DFT results

formula	symmetry	case	functional	remark	result	measured
orthorhombic Ni4 Si3 Sn1 Y2	Amm2, No. 38	-	DFT-PBEsol	-	lowest zone-center optical phonon frequency (negative if imaginary) 91.66 cm^-1	-
monoclinic Ba1 Br1 Pt1 Sr1	P2<sub>1</sub>/m, No. 11	-	DFT (r2SCAN)	-	average DOS within approximately ±0.2 eV of the Fermi level 0.374 states/eV per atom	-
trigonal C4 Mo1 Si2 Ti5	P3m1, No. 156	-	DFT-PBEsol	-	incompressibility 210 GPa	-
Ag2InAlTe2Se2	P1	-	DFT (LDA)	without LO-TO splitting	maximum zone-center phonon frequency (no LO-TO splitting) 341 cm^-1	-
cubic Co1 In1 Ir1 Sc1	F-43m, No. 216	-	hybrid DFT (HSE06)	-	lowest zone-center optical phonon frequency (negative if imaginary) 169.1 cm^-1	-
AuAsS	Pnma	on the lattice of CuAsS	DFT (r2SCAN)	-	nearest-neighbor distance averaged over all atoms 2.231 Å; average distance from the Au site to its 4 nearest neighbors 2.379 Å	-
TaTiPd2Cu2Al2	P-4m2	-	PET-MAD-S 1.6 (machine-learned potential)	-	incompressibility 161 GPa	-
monoclinic Ag3 C3 N3 S1 Te2	Cm, No. 8	-	PET-MAD-S 1.6 (machine-learned potential)	-	incompressibility 24 GPa	-
monoclinic As2 Ba1 Bi1	C2/m, No. 12	-	DFT (r2SCAN)	-	cell volume per atom 32 A^3/atom	-
monoclinic Br6 Cs1 V1	C2/m, No. 12	-	PET-OMat-S (machine-learned potential)	-	lowest zone-center optical phonon frequency (negative if imaginary) 27.07 cm^-1	-
monoclinic Ca4 Cl1 F7	Pm, No. 6	-	mBEEF	-	calculated VBM–CBM gap 6.8 eV	-
Al5P3As2	Imm2	-	r²SCAN+D3(BJ)	doubtful: it includes the strain energy of another functional's geometry	formation energy -0.7 eV/atom	-
monoclinic Mg1 Mn3 S1 Se1 Te2	Pm, No. 6	-	mBJ	not the ground state	largest on-site spin moment 4.305 μB	-
cubic Cu1 Ir1 Ti1 Zn1	F-43m, No. 216	-	rMS-RPBEl	-	cell volume per atom 14 A^3/atom	-
monoclinic As1 Ba1 Bi1	P2<sub>1</sub>/m, No. 11	-	DFT (LDA)	doubtful: it includes the strain energy of another functional's geometry	formation energy -0.8 eV/atom	-
trigonal Ba1 Ca2 O2 S2 Sr1	P3m1, No. 156	cell parameters taken from BaSrCd<sub>2</sub>O<sub>2</sub>S<sub>2</sub>	DFT (r2SCAN)	without LO-TO splitting	maximum zone-center phonon frequency (no LO-TO splitting) 594 cm^-1	-
CaNi4O8	R-3m	-1.5% uniaxial strain along [0001]	PET-OMat-S (machine-learned potential)	-	elastic strain energy 0.957 meV/atom; uniaxial stress (tension positive) -1.722 GPa	-
NaAsTi2O6	C2/m	-	hybrid DFT (HSE06)	-	mass density 3.590 g/cm^3; nearest-neighbor distance averaged over all atoms 1.902 Å; a-axis lattice constant 10.50 Å; cell parameter along the b axis 5.333 Å; c lattice constant 5.236 Å; angle β between the conventional lattice vectors a and c 114.0 deg	-
wurtzite CdSe	P63mc	-	DFT-PBEsol	-	cell volume per atom 28 A^3/atom	volume 28.05 Å³/atom (diffraction)
triclinic Al1 Mg1 Se1 Te3 Tl1	P1, No. 1	-	DFT (r2SCAN)	-	formation energy -0.6 eV/atom	-
orthorhombic Au2 I4 Rb1 Tl1	I222, No. 23	-	DFT-PBEsol	-	orientationally averaged electronic relative permittivity ε<sub>r</sub>,∞ 5.564; directionally averaged long-wavelength refractive index 2.359	-
trigonal Al2 La1 Mg1 Pt2	P-3m1, No. 164	-	hybrid DFT (HSE06)	-	incompressibility 101 GPa	-
orthorhombic Ge1 Ti1	Pnma, No. 62	cell parameters taken from ZrGe	DFT (LDA)	-	calculated VBM–CBM gap 0.0 eV	-
cubic Au1 Cu4 In1	F-43m, No. 216	-	TM	-	average DOS within approximately ±0.2 eV of the Fermi level 0.405 states/eV per atom	-